Crystal, Symmetry, Case, Functional, Remark, Result, lab value
MnTiBa2Se6, "P-3m1, trigonal", biaxially strained by +0.75% in the (0001) plane, SCAN, not the ground state, density of states within about 0.2 eV of the Fermi level 0.197 states/eV per atom; spin polarisation near the Fermi level 35.76 %; largest spin moment on one atom 3.250 μB, -
ordered HfIn0.5Ga0.5, "P4/mmm, tetragonal", -, WC, -, lowest optical phonon at the zone centre (negative if imaginary) 80.54 cm⁻¹, -
TiZnGe, P-6m2, -, HSEsol, -, density of states within about 0.2 eV of the Fermi level 0.537 states/eV per atom; mean Fermi velocity 3.560 10⁵ m/s; elastic constant C11 107.2 GPa; elastic constant C12 182.5 GPa; elastic constant C13 112.1 GPa; elastic constant C33 159.5 GPa, -
InCoSc2, "P4/mmm, tetragonal", biaxially strained by -0.5% in the (100) plane, HSE06, -, volume 19.4 Å³ per atom, -
ULi3O4, "I4/mmm, tetragonal", [100] axis strained uniaxially by +3%, r²SCAN, -, net moment 0.12 μB per atom, -
spinel V2MgO4, "Fd-3m, cubic", [001] axis strained uniaxially by +0.8%, PBEsol, not the ground state, "density of states within about 0.4 eV of the Fermi level 0.646 states/eV per atom; spin polarisation near the Fermi level 73.29 %; largest spin moment on one atom 1.507 μB; energy relative to the unstrained cell 0.202 meV/atom; uniaxial stress, positive in tension 0.698 GPa", "V2MgO4 (Fd-3m): ordered moment 0.47 μB (for V, the component along c, at a low temperature, by neutron diffraction, on a single crystal)"
Cs4ZnP2, R-3m, -1.6% biaxial strain in the (0001) plane, r²SCAN, without LO-TO splitting, top optical phonon 413 cm⁻¹, -
SnSr2Te3Se, "Ama2, orthorhombic", -, MACE-MPA-0 (machine-learned potential), -, lowest optical phonon at the zone centre (negative if imaginary) 16.30 cm⁻¹, -
Mg2CaS3, "P-3m1, trigonal", -, PBEsol, -, elastic constant C13 42.40 GPa; elastic constant C33 134.3 GPa; elastic constant C44 50.12 GPa; Poisson's ratio (Hill average) 0.232; longitudinal speed of sound in a polycrystal 7.078 km/s; transverse speed of sound in a polycrystal 4.179 km/s, -
LaScPt2Ge2, P-3m1, -, r²SCAN, -, "resistivity times mean free path, ρλ (along c) 19.64 10⁻¹⁶ Ω m²", -
CuPt-ordered InP0.5As0.5, -, -, HISS, -, computed smallest direct gap 1.264 eV, -
Mo2WSe2Te4, "P-6m2, hexagonal", biaxially strained by -4.5% in the (0001) plane, r2SCAN+rVV10, -, volume 22.9 Å³ per atom, -
MoSnS4, "R3m, rhombohedral", -, HSE06+D3(BJ), -, computed smallest direct gap 1.514 eV; hole mass (harmonic mean over directions) 0.857 m_e, -
ordered Ga0.25Al0.75N, "R-3m, rhombohedral", biaxially strained by -3% in the (0001) plane, MN15, -, computed band gap 6.98 eV, "Ga0.25Al0.75N (alloy, wurtzite, P63mc): band gap 5.25 eV (film, 300 K, deep-UV photoluminescence)"
L12 InPt3, -, [111] axis strained uniaxially by +2.25%, PET-OMAD-S (machine-learned potential), -, lowest optical phonon at the zone centre (negative if imaginary) 100.4 cm⁻¹, -
InRh, "R-3m, rhombohedral", -, MS1, -, density of states within about 0.4 eV of the Fermi level 0.499 states/eV per atom, -
HfSiCSn, "P3m1, trigonal", -, PBEsol, without LO-TO splitting, top optical phonon 857 cm⁻¹, -
Ga2CS, "I-42d, tetragonal", biaxially strained by -1.2% in the (100) plane, PBEsol, -, "energy relative to the unstrained cell 2.605 meV/atom; mean in-plane stress, positive in tension -2.256 GPa", -
ZrHf3CN2, "I4mm, tetragonal", -, PBEsol, -, volume 13.4 Å³ per atom, -
InYN2, "Pmn21, orthorhombic", -, PBEsol, -, mean electron mass 0.26 electron masses, -
ordered Mg0.5Zn0.5Se, "R3m, rhombohedral", -, optPBE-vdW, -, energy of formation -1.02 eV per atom, -
ordered Mg0.2Zn0.8Se0.2Te0.8, "Imm2, orthorhombic", -, MACE-MPA-0 (machine-learned potential), -, shear modulus (Hill average) 19.38 GPa; Young's modulus (Hill average) 50.84 GPa; Poisson's ratio (Hill average) 0.312; longitudinal speed of sound in a polycrystal 3.782 km/s; transverse speed of sound in a polycrystal 1.978 km/s; elastic Debye temperature 213.6 K, -
IrBaBr6, "R-3m, rhombohedral", -, r2SCAN+SOC, -, density of states within about 0.2 eV of the Fermi level 0.668 states/eV per atom, -
Rb2InAlS4, P2/m, -, SCAN, -, mean electron mass 0.36 electron masses, -
Ba2LuPdO6, Fm-3m, -, PBEsol, without LO-TO splitting, top optical phonon 698 cm⁻¹, -
Al6Cu2Ru3Fe, "I4mm, tetragonal", -, HSE06, -, volume 12.9 Å³ per atom, -
CaLu2O4, Fd-3m, -, r²SCAN, -, lattice constant a 9.426 Å; density 7.202 g/cm³; mean distance to the nearest neighbour 2.239 Å, "CaLu2O4 (CaFe2O4 type, Pnma): density 8.09 g/cm³ (single crystal, X-ray diffraction)"
CdPb3SeTe3, "Amm2, orthorhombic", -, PET-OMAD-S (machine-learned potential), without LO-TO splitting, top optical phonon 136 cm⁻¹, -
PdAg2S2, "Cmc21, orthorhombic", -, r²SCAN, -, energy of formation -0.23 eV per atom, -
wurtzite BeS, "P63mc, hexagonal", "+1.5% equibiaxial strain in (11-20), other strain components zero", PBEsol, -, lowest optical phonon at the zone centre (negative if imaginary) 158.0 cm⁻¹, -
Hg2CdSe2Te, "Cmc21, orthorhombic", -, LDA, doubtful: it includes the strain energy of another functional's geometry, energy of formation -0.25 eV per atom, -
Bi2Sr2Ba2O, "I4/mmm, tetragonal", -, r²SCAN, -, mean electron mass 0.25 electron masses, -